* Cs2GeSe3 in Cmce: r²SCAN+rVV10 formation energy -1.00 eV atom⁻¹
* Zr19Te36 in P-3m1: r2SCAN meta-GGA formation energy -1.05 eV atom⁻¹
* LiBiSeI2 in P3c1: r²SCAN+rVV10 formation energy -0.79 eV atom⁻¹
* NaSc2Nb4Co in P4/nmm: r2SCAN meta-GGA formation energy -0.01 eV atom⁻¹
* As2P2S7 in P2_1/c: r²SCAN+rVV10 formation energy -0.23 eV atom⁻¹
* AsO2 in Pnma: r²SCAN+rVV10 formation energy -1.28 eV atom⁻¹ [experiment: As2O4 (phase not stated): formation enthalpy -734.8 kJ/mol (298 K)]
* NaSrSb in P-62m: r²SCAN+rVV10 formation energy -1.03 eV atom⁻¹
* NiMn3Mo2N6 in P-3m1: r2SCAN meta-GGA formation energy -0.48 eV atom⁻¹
* IrGe in Pnma: r2SCAN meta-GGA formation energy -0.34 eV atom⁻¹ [experiment: formation enthalpy -66.21 kJ/mol (direct synthesis calorimetry)]
* Mn2NiSi in F-43m: r2SCAN meta-GGA formation energy -0.30 eV atom⁻¹
* NbSe2S2 in C2/m: r2SCAN meta-GGA formation energy -0.68 eV atom⁻¹
* Y3B10Se2 in I4/mmm, spin polarization neglected: r2SCAN meta-GGA formation energy -0.58 eV atom⁻¹
* MgZn4S5 in P3m1: r2SCAN meta-GGA formation energy -1.10 eV atom⁻¹
* KSe2 in Fmmm: r²SCAN+rVV10 formation energy -0.69 eV atom⁻¹
* Cu3Ti4Te8 in P-3m1: r2SCAN meta-GGA formation energy -0.54 eV atom⁻¹
* AgHg2AuSiSeS4 in P2_1: r2SCAN meta-GGA formation energy -0.33 eV atom⁻¹
* Ca3Al22N24 in P-3m1: r2SCAN meta-GGA formation energy -1.45 eV atom⁻¹
* La2Th in I4/mmm: r²SCAN+rVV10 formation energy 0.00 eV atom⁻¹
* InGa7O11F2 in C2/m: r²SCAN+rVV10 formation energy -2.17 eV atom⁻¹
* Hf2CoBi in P4/nmm: r2SCAN meta-GGA formation energy -0.21 eV atom⁻¹
* Sr2MgCdAs2Se in P6_3mc: r2SCAN meta-GGA formation energy -1.35 eV atom⁻¹
* Cu3Al in Pmmn: r²SCAN+rVV10 formation energy -0.20 eV atom⁻¹ [experiment: Cu3Al (phase not stated): formation enthalpy -16.8 kcal/mol (298 K)]
* TlBa2ReO6 in I4/m: r2SCAN meta-GGA formation energy -2.24 eV atom⁻¹
* HfGe2O6 in C2/c: r2SCAN meta-GGA formation energy -2.42 eV atom⁻¹
* Ca3V2H4Si2O8 in P-1: r2SCAN meta-GGA formation energy -2.18 eV atom⁻¹
* LiHf2RuBi2 in P4/mmm: r2SCAN meta-GGA formation energy -0.38 eV atom⁻¹
* AuAl3As2Te2 in P-4m2: r²SCAN+rVV10 formation energy -0.42 eV atom⁻¹
* Ag2Al2Te3Se in C2: r²SCAN+rVV10 formation energy -0.47 eV atom⁻¹
* YHf15Ge16 in Cm: r2SCAN meta-GGA formation energy -0.70 eV atom⁻¹
* Ni3Ir2Zn4GeSb in P3m1: r2SCAN meta-GGA formation energy -0.20 eV atom⁻¹
* Ni3Ga3Si4 in Im-3m: r2SCAN meta-GGA formation energy -0.26 eV atom⁻¹
* Ca4TeO7 in P2_1: HSE06 hybrid DFT formation energy -2.49 eV atom⁻¹